Simulation summary

At the PET-OMAD-S (machine-learned potential) level, SnSi6C7 (space group I-4m2) (remark: without LO-TO splitting) shows a highest zone-center phonon frequency of 869 cm⁻¹.
According to PBEsol, Ag2Au2CaBa (space group No. 164) (remark: without LO-TO splitting) has a highest zone-center phonon frequency of 180 cm⁻¹.
According to HSE06, CaAu4ZnIn (space group I-4m2) (remark: without LO-TO splitting) has a highest zone-center phonon frequency of 207 cm⁻¹.
Experiment gives AlCuO2 (delafossite, R-3m) a highest zone-centre phonon of 767 cm⁻¹ (powder, Raman spectroscopy). At the r2SCAN level, AlCuO2 (space group No. 33) (remark: without LO-TO splitting) shows a highest zone-center phonon frequency of 830 cm⁻¹.
According to PBEsol, MgGa2Zn2 (space group I4/mmm) (remark: without LO-TO splitting) has a highest zone-center phonon frequency of 253 cm⁻¹.
According to BLYP, InCuNiHf (space group No. 216) (remark: without LO-TO splitting) has a highest zone-center phonon frequency of 161 cm⁻¹.
According to HSE06, ZnVCaF6 (space group No. 149) (at the lattice parameters of SrVZnF6) (remark: without LO-TO splitting) has a highest zone-center phonon frequency of 395 cm⁻¹.
At the MACE-MPA-0 (machine-learned potential) level, La3P2Te (space group Immm) (remark: without LO-TO splitting) shows a highest zone-center phonon frequency of 234 cm⁻¹.
According to r2SCAN, KInCl3 (space group R3) (remark: without LO-TO splitting) has a highest zone-center phonon frequency of 260 cm⁻¹.
At the MACE-MPA-0 (machine-learned potential) level, AgK2OBr (space group No. 123) (remark: without LO-TO splitting) shows a highest zone-center phonon frequency of 524 cm⁻¹.
At the PBEsol level, Be2RbF5 (space group No. 5) (under +1.5% shear between [010] and [100]) (remark: without LO-TO splitting) shows a highest zone-center phonon frequency of 951 cm⁻¹.
At the PBEsol level, Ta2ZrN (space group No. 129) (remark: without LO-TO splitting) shows a highest zone-center phonon frequency of 579 cm⁻¹.
At the PBEsol level, PtPdCu8 (space group No. 83) (at the lattice parameters of Ir8PdPt) (remark: without LO-TO splitting) shows a highest zone-center phonon frequency of 156 cm⁻¹.
According to HISS, SnGeO4 (space group No. 47) (remark: without LO-TO splitting) has a highest zone-center phonon frequency of 914 cm⁻¹.
According to r2SCAN, Ca4SeS5 (space group No. 8) (at the lattice parameters of Ba4SeS5) (remark: without LO-TO splitting) has a highest zone-center phonon frequency of 389 cm⁻¹.
At the PET-OMat-S (machine-learned potential) level, PbSn3Mo2 (space group No. 42) (remark: without LO-TO splitting) shows a highest zone-center phonon frequency of 211 cm⁻¹.
At the PBEsol level, Ga2Ru2LaC (space group No. 123) (remark: without LO-TO splitting) shows a highest zone-center phonon frequency of 491 cm⁻¹.
In experiments on PbTe (rock salt, Fm-3m), the highest zone-centre phonon is 18 cm⁻¹ (5 K, optical spectroscopy). At the PBEsol level, PbTe (space group No. 194) (remark: without LO-TO splitting) shows a highest zone-center phonon frequency of 106 cm⁻¹.
At the PBEsol level, Co4N (space group No. 221) (remark: without LO-TO splitting) shows a highest zone-center phonon frequency of 648 cm⁻¹.
According to rVV10, TaSe2 (space group No. 166) (uniaxial strain ε = -2.25% along [11-20]) (remark: without LO-TO splitting) has a highest zone-center phonon frequency of 255 cm⁻¹.
At the PET-MAD-S 1.6 (machine-learned potential) level, ZrGe (space group No. 62) (remark: without LO-TO splitting) shows a highest zone-center phonon frequency of 237 cm⁻¹.
At the PET-MAD-S 1.6 (machine-learned potential) level, AlIn2Ca3 (space group No. 65) (remark: without LO-TO splitting) shows a highest zone-center phonon frequency of 214 cm⁻¹.
At the LDA level, PdSrF6 (space group No. 225) (remark: without LO-TO splitting) shows a highest zone-center phonon frequency of 644 cm⁻¹.
According to LDA, Sc3Te2Se (space group No. 164) (remark: without LO-TO splitting) has a highest zone-center phonon frequency of 258 cm⁻¹.
According to HSE06, InPd3 (space group No. 221) (uniaxial strain ε = -1% along [001]) (remark: without LO-TO splitting) has a highest zone-center phonon frequency of 195 cm⁻¹.
According to SevenNet-l3i5 (machine-learned potential), MoW3 (space group No. 65) (remark: without LO-TO splitting) has a highest zone-center phonon frequency of 219 cm⁻¹.
According to PET-OMat-S (machine-learned potential), Cd2HgZnSe4 (space group Cm) (remark: without LO-TO splitting) has a highest zone-center phonon frequency of 192 cm⁻¹.
According to HSE06, Hf2C (space group No. 162) (at the lattice parameters of Ta2C) (remark: without LO-TO splitting) has a highest zone-center phonon frequency of 713 cm⁻¹.
According to r2SCAN, CrTe2 (space group Pa-3) (remark: without LO-TO splitting) has a highest zone-center phonon frequency of 208 cm⁻¹.
According to r²SCAN+D4, Be4Na4AsP3 (space group No. 107) (at 6 gigapascals) (remark: without LO-TO splitting) has a highest zone-center phonon frequency of 627 cm⁻¹.
At the PBEsol level, D019 Co3Mo (remark: without LO-TO splitting) shows a highest zone-center phonon frequency of 303 cm⁻¹.
According to PET-OMat-S (machine-learned potential), MnNb3 (space group No. 65) (remark: without LO-TO splitting) has a highest zone-center phonon frequency of 241 cm⁻¹.